First-principles data

Within DFT (r2SCAN), Sn$_2$PdNb$_2$ in C2/m, no. 12 is found to have a formation energy of -0.27 eV/atom. Within r2SCAN+rVV10, wurtz-stannite CdAg$_2$SiS$_4$ is found to have a density of 4.60 g/cm³, an energy above competing phases of -7 meV/atom and a cohesive energy of 3.66 eV/atom. Ru$_3$O$_8$ in P2$_1$/c, no. 14 was studied in DFT (r2SCAN) (remark: the magnetic order is undecided), where its largest atomic moment equals 0.91 μB, its magnetisation equals 0.08 T, its size of the spin polarisation at Fermi level equals 6 % and its lead of parallel spins over the best other order equals -83 meV per magnetic atom. Within DFT (r2SCAN), CrMn7BeAl3B8 in Pmm2 is found to have a bulk modulus of 130 GPa. Experimentally, CsNiF3 (P63/mmc) has an ordered moment of 2.26 μB (for Ni, neutron diffraction). Experimentally, CsNiF3 (phase not stated) has a saturation moment per atom of 0.12 μB (4.2 K, not the form ordering near 2.7 K). Within DFT (r2SCAN), 2H-cesium nickel trifluoride (remark: the magnetic order is undecided) is found to have a largest atomic moment of 1.70 μB, a magnetisation of 0.27 T and a lead of parallel spins over the best other order of 0.0 meV per magnetic atom. Within DFT (r2SCAN), NbTa$_4$Ti$_5$Cu$_5$O$_{25}$ in P2$_1$, no. 4 is found to have a formation energy of -2.63 eV/atom. Within hybrid DFT (HSE06), Rb$_3$AsTeS$_3$ in Pnma, no. 62 is found to have a magnetic moment of 0.00 μB/atom. Within DFT (r2SCAN), AgNi$_2$Y$_6$ in Immm, no. 71 is found to have a magnetic moment of 0.00 μB/atom. Within DFT (r2SCAN), KZn2Po2 in P1 is found to have a formation energy of -0.51 eV/atom. MoAgNaO$_4$ in Imma, no. 74 was studied in hybrid DFT (HSE06), where its calculated least direct gap equals 4.14 eV, its calculated band gap with spin-orbit coupling equals 3.93 eV, its density equals 4.85 g/cm³ and its energy above competing phases equals -1 meV/atom. Measurements on Cu2O (cuprite, Pn-3m) find a band gap of 2.1 eV. Cu2O in Pn-3m (no spin) was studied in r2SCAN+rVV10, where its calculated least direct gap equals 0.81 eV. Within DFT (r2SCAN), Zr$_4$V$_2$CH in Fd-3m, no. 227 (no spin) is found to have a density of 6.48 g/cm³, a cohesive energy of 5.44 eV/atom and a states at Fermi level of 0.936 per eV per atom. Measurements on HfB2 (P6/mmm) find a shear modulus of 223 GPa (ceramic) and a Young's modulus of 500 GPa (298 K). Within DFT (r2SCAN), AlB2-type hafnium diboride in P6/mmm, no. 191 is found to have a shear modulus of 252 GPa and a Young's modulus of 570 GPa. The (110) face of GaKSe$_2$ in I-4m2, no. 119 was studied in r2SCAN+rVV10 (remark: may be polar), where its surface energy equals 0.95 J/m2. The (0001) face of Cr$_2$NbC$_2$ in P-3m1, no. 164 (no spin) was studied in DFT-PBEsol, where its surface energy equals 2.91 J/m2. Within r2SCAN+rVV10, TcCCl$_7$ in C2/m, no. 12 is found to have a largest atomic moment of 1.85 μB, a magnetisation of 0.00 T and a lead of parallel spins over the best other order of -7 meV per magnetic atom. Sc2Mn5 in P1 was studied in DFT (r2SCAN), where its formation energy equals -0.11 eV/atom. PdHf$_5$Ca in I4/mmm, no. 139 was studied in DFT (r2SCAN), where its density equals 10.27 g/cm³, its energy above competing phases equals 57 meV/atom, its cohesive energy equals 5.60 eV/atom and its states at Fermi level equals 1.07 per eV per atom. Within r2SCAN+rVV10, Bi$_4$AlIn$_3$ in P-43m, no. 215 is found to have a shear modulus of 19 GPa and a Young's modulus of 48 GPa. Within r2SCAN+U, BaYNiO4 in Pmmm is found to have a density of 6.28 g/cm³, an energy above competing phases of 58 meV/atom and a states at Fermi level of 0.14 per eV per atom. Ga$_2$Ni$_3$Ge in Pnma, no. 62 was studied in DFT (r2SCAN), where its formation energy equals -0.27 eV/atom. Within r2SCAN+rVV10, RuAlBiTe$_5$ in Pmn2$_1$, no. 31 is found to have a density of 6.51 g/cm³, an energy above competing phases of 138 meV/atom and a cohesive energy of 3.45 eV/atom. Within DFT (r2SCAN), RuHfZnO$_6$ in P2$_1$/c, no. 14 (remark: the magnetic order is undecided) is found to have a magnetic moment of 0.00 μB/atom. When NbO2 (I41/a) is measured, the density is 5.9 g/cm³ (single crystal, 293 K). When NbO2 (tetragonal, I41/a) is measured, the cohesive energy is 6.9272 eV per atom (0 K). Within DFT (r2SCAN), niobium dioxide in P2$_1$, no. 4 (no spin) is found to have a density of 5.82 g/cm³ and a cohesive energy of 6.78 eV/atom. Fe2Ga3Al5 in C2 was studied in DFT (r2SCAN), where its magnetic moment equals 0.00 μB/atom. Within DFT (r2SCAN), TmFePt4 in F-43m is found to have a volume of 17.3 Å³/atom. Within DFT (r2SCAN), Co7Ir in Fm-3m is found to have a volume of 11.5 Å³/atom. Within DFT (r2SCAN), BaYO(BO3) in P3121, trigonal is found to have a formation energy of -3.31 eV/atom. HfGa$_2$ZnS$_6$ in C2/m, no. 12 was studied in r2SCAN+rVV10, where its magnetic moment equals 0.00 μB/atom. Within DFT (r2SCAN), Ag$_4$Ba$_2$O$_3$ in Immm, no. 71 is found to have a density of 7.56 g/cm³, an energy above competing phases of 128 meV/atom, a cohesive energy of 3.91 eV/atom and a states at Fermi level of 0.20 per eV per atom. Within r2SCAN+rVV10, Zr2As2Te in P21/m is found to have a volume of 23.0 Å³/atom. Within DFT (r2SCAN), alpha-quartz silicon dioxide is found to have a magnetic moment of 0.00 μB/atom.